Computed values

Ba3Cr2O8 (barium chromate(V)) (space group R-3m) by r²SCAN -> spin moment of Cr 0.74 μB
Cs2W3O9(TeO3) (space group P63) by PBE0, Reuss's bound, as under hydrostatic pressure -> bulk modulus 39 GPa
Cs2AgSbCl6 double perovskite (space group Fm-3m) by r2SCAN+rVV10 -> cohesive energy 3.13 eV per atom
CdSiP2 (space group I-42d) by SCAN -> volume 21.0 Å³/atom
CdP4 (cadmium tetraphosphide) (space group P21/c) by r²SCAN -> formation energy -0.14 eV/atom
LiNO3 (lithium nitrate) (space group R-3c) by vdW-DF-cx -> calculated least direct gap 3.44 eV
c-zirconium(IV) nitride, with r2SCAN cell and atomic positions by DD-RSH-CAM with spin-orbit coupling -> calculated least direct gap 1.41 eV [measured: band gap = 1.6 eV (cubic Th3P4 type, direct; spectroscopy combined with theory, soft X-ray spectroscopy)]
CuSO4·5H2O (space group P-1) by r2SCAN+U+rVV10 -> formation energy -1.17 eV/atom [measured: formation enthalpy = -2279.6 kJ/mol for CuSO4(H2O)5 (chalcanthite, 298.15 K)]
BaMnF4 (barium manganese fluoride) (space group Cmc21) by r²SCAN -> isotropic Young's modulus 61.6 GPa, isotropic Poisson's ratio 0.325, elastic constant C11 141 GPa, elastic constant C12 41.3 GPa, elastic constant C13 60.1 GPa, elastic constant C33 68.1 GPa
C15 ZrMo2 by OFR2 -> elastic constant C33 275 GPa, elastic constant C44 69.8 GPa, elastic constant C66 69.8 GPa
zinc aluminate spinel (space group Fd-3m) by r2SCANh -> electronic permittivity 3.12
alpha-MoSi2 (space group I4/mmm) by vdW-DF-cx -> isotropic shear modulus 186 GPa, isotropic Young's modulus 433 GPa, isotropic Poisson's ratio 0.163, elastic constant C11 406 GPa, elastic constant C12 119 GPa, elastic constant C13 92.3 GPa [measured: shear modulus = 162.9 GPa (tetragonal, 298 K, sample density 5.966 g/cm3, about 95% dense), Young's modulus = 440 GPa (at room temperature), Poisson's ratio = 0.165 (tetragonal, about 95% dense, 5.991 g/cc), C11 = 417 GPa, C12 = 104.2 GPa, C13 = 83.8 GPa]
Dy2S3 (dysprosium(III) sulfide) (space group Pnma), with r2SCAN cell and atomic positions by HSE06 (remark: 4f levels left out) -> calculated band gap 1.48 eV [measured: band gap = 1.77 eV (orthorhombic)]
RhAs3 (space group Im-3) by vdW-DF-cx -> formation energy -0.42 eV/atom
stibnite Sb2S3 (space group Pnma), on the r2SCAN+rVV10 structure by r2SCAN+rVV10 with independent particles and G0W0's gap, where absorption reaches 1 per μm (remark: by direct transitions alone, 0.14 eV above the indirect gap) -> calculated optical gap 2.06 eV [measured: band gap = 1.7 eV (0 K)]
YTe3 (space group Cmcm) by revPBE+D3 -> longitudinal speed of sound 3.71 km/s, transverse speed of sound 2.10 km/s, Debye temperature 222 K [measured: Debye temperature = 184 K (in the charge-density-wave state, from the low-temperature heat capacity, on a single crystal)]
AlVTe2O8 (space group P21/c) by LAK -> formation energy -2.02 eV/atom
rutile manganese(II) fluoride by HSE06+D3 (remark: D3 may have made this false) -> volume 13.0 Å³/atom [measured: volume = 13.11 Å³/atom (diffraction)]
B20 osmium monosilicide by r2SCANh -> volume 13.3 Å³/atom [measured: volume = 13.22 Å³/atom (diffraction)]
inverse spinel magnesium indium sulfide (space group Imma) by r2SCAN0 -> volume 21.9 Å³/atom [measured: MgIn2S4 (Fd-3m): volume = 21.80 Å³/atom (diffraction)]
KVO3 (potassium metavanadate) (space group Pbcm) by LDA -> formation energy -2.58 eV/atom [measured: formation enthalpy = -1170 kJ/mol (orthorhombic)]
trigonal lithium hexafluorozirconate by PBE+D3 -> volume 11.2 Å³/atom [measured: volume = 11.12 Å³/atom (diffraction)]
CeNi2Al3 (space group P6/mmm) by optB88-vdW -> formation energy -0.62 eV/atom
rock-salt calcium sulfide by r2SCAN+rVV10 -> highest phonon at Γ with LO-TO splitting 355 cm⁻¹, LO phonon at Γ 355 cm⁻¹ [measured: zone-centre LO phonon = 342 cm⁻¹]
manganese aluminate spinel (space group Fd-3m) by vdW-DF-cx (remark: in its own antiferromagnetic order) -> magnetic moment 0.00 μB/atom
tetragonal cesium superoxide (space group I4/mmm) by PBEsol -> lattice constant a 4.322 Å, lattice constant c 7.168 Å [measured: a = 6.29 Å (CaC2 type, larger face-centred tetragonal cell)]
CoGa3 (space group P42/mnm) by BLYP -> volume 17.0 Å³/atom [measured: volume = 15.60 Å³/atom (diffraction)]
CdCl2 (cadmium chloride) (space group R-3m) by optB86b-vdW (remark: without LO-TO splitting) -> highest zone-center phonon 224 cm-1
Ti2AlC MAX phase by AM05 -> volume 13.6 Å³/atom
AgSbO3 (space group Fd-3m) by SCAN -> volume 13.6 Å³/atom [measured: volume = 13.44 Å³/atom (298 K, diffraction)]
cubic Laves phase ytterbium dialuminide by HSE06 -> lattice constant a 7.974 Å [measured: a = 7.877 Å (Cu2Mg type)]
red bronze KMo3O9 (space group C2/m) by vdW-DF2 -> spin moment of Mo 0.00 μB